O4SiTi (space group Cmmm, No. 65), at 20 GPa by PBE0 => calculated Eg 3.48 eV
S2SeZn3 (space group R3m, No. 160), biaxial ε∥ = +3%, (0001) plane by LDA => calculated Eg 1.69 eV
InN4Sc2Y (space group Pmmm, No. 47) by HSEsol => calculated Eg 1.62 eV
Rh7Ti (space group Fm-3m, No. 225) by r²SCAN+rVV10 => calculated Eg 0.00 eV
rutile GeO2 by HSE06 => calculated Eg 3.78 eV [measured: band gap 4.68 eV (rutile, 10 K, optical absorption)]
CsCl-type CsBr (space group Pm-3m) by QSGW => calculated Eg 7.54 eV [measured: band gap 7.3 eV (CsCl type, mostly low-temperature values)]
Mg2Zn2S3Se (space group Pm), -0.8% uniaxial strain along [010] by r²SCAN-L => calculated Eg 2.61 eV
CdGeSe2 (space group P4/mmm, No. 123) by vdW-DF2 => calculated Eg 0.00 eV
W2S3Se (space group Imm2), on the lattice of Sn2S3Se by r²SCAN => calculated Eg 0.00 eV
PdPtZn10 (space group C2/m, No. 12) by HISS => calculated Eg 0.00 eV
N8SiZr5 (space group R-3m, No. 166) by HSE06 => calculated Eg 1.76 eV
2H-SnS2 (space group P-3m1), -1% uniaxial strain along [1-100] by HSE06+D3(BJ) => calculated Eg 2.29 eV [measured: unstrained SnS2 (P-3m1): band gap 2.2 eV (298 K, direct)]
Cl6Na2Zr (space group I4/m, No. 87) by evGW@r²SCAN => calculated Eg 7.49 eV
PbSe (space group I4/mmm, No. 139), at 2 GPa by HSE06 => calculated Eg 0.71 eV [measured: PbSe (Fm-3m) at ambient pressure: band gap 0.28 eV (300 K)]
CaCu4P2 (space group R-3m, No. 166), biaxial ε∥ = +1%, (0001) plane by HISS => calculated Eg 0.00 eV
Li2O (space group Fm-3m) by HSE06 => calculated Eg 6.67 eV [measured: band gap 8.0 eV]
ClY (space group C2/m, No. 12) by LDA => calculated Eg 0.00 eV
SnGeSi6 (space group Pmm2), at 4 GPa by ωB97X => calculated Eg 5.08 eV
W2MoS6 (space group Cm), +2.4% biaxial strain in the (001) plane, other dimensions held by r²SCAN => calculated Eg 0.97 eV
Ga2InN6Sc3 (space group P3m1, No. 156), at the lattice parameters of Sc3InAl2N6 by r²SCAN => calculated Eg 0.92 eV
ordered ZnS0.25Se0.75 (space group P3m1, No. 156), ε_biax = -1.5% in the (0001) plane, all other strains zero by RS-DDH => calculated Eg 2.73 eV
magnetite (Fe3O4) (space group Fd-3m), -1.5% uniaxial strain along [001] by HSE06 => calculated Eg 0.00 eV
SSe3SnW (space group P3m1, No. 156) by HSE06 (remark: doubtful) => calculated Eg 0.34 eV
MoO3-II (space group P21/m), -0.75% uniaxial strain along [001] by r²SCAN+rVV10 => calculated Eg 2.35 eV [measured: unstrained MoO3 (Pnma): band gap 2.9 eV (crystalline)]
BaNiSn2Ge (space group I4mm) by r²SCAN+rVV10 => calculated Eg 0.00 eV
BN (space group F-43m) by r²SCAN+rVV10 => calculated Eg 4.96 eV [measured: band gap 6.36 eV (zinc blende, 8 K, luminescence excitation spectroscopy)]
fluorite-type PtSn2 by PBEsol => calculated Eg 0.00 eV
W2RhCuAl8 (space group P312) by WC => calculated Eg 0.00 eV
HfRh2Zn (space group Immm) by HSE06 => calculated Eg 0.00 eV
InO4Ta (space group C2/m, No. 12), at the lattice parameters of InVO4 by HSE03 => calculated Eg 5.12 eV
Cl6Li2RbY (space group R-3, No. 148) by LDA => calculated Eg 5.05 eV
body-centered cubic Nb, biaxial ε∥ = -2%, (001) plane by HSE06 => calculated Eg 0.00 eV [measured: unstrained Nb (Im-3m): band gap 0 eV (a metal, no gap)]